{"compound": "BCT-ZnO", "system": "neutral native zinc interstitial, under +3% of biaxial strain in the (001) plane, 32-atom cell", "method": "r²SCAN", "calculated largest gap near E_F [eV]": 0.582, "calculated energy separation between the highest filled and lowest empty states [eV]": 0.463, "measured": "undoped ZnO (P63mc): band gap = 3.3 eV (298 K)"}
{"compound": "TiMo", "space_group": "Cmmm", "system": "(010) surface, 9.3 Å film", "method": "LDA", "workfunction [eV]": 4.90}
{"compound": "monoclinic Ga2Sc2SiO8", "space_group": "C2/m, monoclinic", "system": "neutral lithium in an interstitial position, 39-atom cell, from the pure elements", "method": "PBE", "remark": "doubtful: it includes the strain energy of another functional's geometry", "formation energy [eV]": -0.11}
{"compound": "tetragonal ordered Ga0.25Al0.75N", "space_group": "P-42m, tetragonal", "system": "neutral native nitrogen interstitial, under -3% of biaxial strain in the (001) plane, 32-atom cell", "method": "HSE06@PBE", "remark": "doubtful", "calculated largest gap near E_F [eV]": 1.726, "measured": "Ga0.25Al0.75N (alloy, wurtzite, P63mc): band gap = 5.25 eV (film, 300 K, deep-UV photoluminescence)"}
{"compound": "3R-WS2", "space_group": "R3m, rhombohedral", "system": "two-dimensional (2D) nanosheet, 2 layers", "method": "r²SCAN+D3(BJ)", "cleaving energy [J/m2]": 0.47}
{"compound": "rhombohedral ordered Mg0.5Zn0.5O", "space_group": "R-3m, rhombohedral", "system": "neutral magnesium antisite on the zinc site, 32-atom cell, from the pure elements", "method": "PBE", "formation energy [eV]": -2.91}
{"compound": "monoclinic ordered Sn0.4Ge0.6Se0.6Te0.4", "space_group": "Cm, monoclinic", "system": "neutral tin antisite on the germanium site (site 1 of 3), 30-atom cell", "method": "PBEsol", "mean radial shift ⟨Δr⟩ of the defect's first neighbours (negative if inward) [angstrom]": 0.093, "greatest distance moved by any host atom [angstrom]": 0.115}
{"compound": "monoclinic AlBN2", "space_group": "Cm, monoclinic", "system": "(010) surface, 8.2 Å film", "method": "PBEsol", "valence band maximum below the vacuum level [eV]": 4.81}
{"compound": "zinc-blende SnC", "space_group": "F-43m", "system": "(110) surface, 5.3 Å film, hydrogen-capped", "method": "PBE+D3", "calculated energy gap [eV]": 2.34}
{"compound": "Sc2Ni2Sn", "space_group": "P4/mbm", "system": "(100) surface, 7.0 Å film", "method": "PBEsol", "surface energy γ [J/m2]": 1.64}
{"compound": "trigonal Sn2CdAu", "space_group": "P-3m1, trigonal", "method": "PBEsol", "elastic-constant Debye temperature T_D [K]": 160.7}
{"compound": "monoclinic ordered Mg0.25Cd0.25Zn0.5O", "space_group": "Cm, monoclinic", "method": "MACE-MPA-0 (machine-learned potential)", "average volume per atom [Å^3/atom]": 13.4}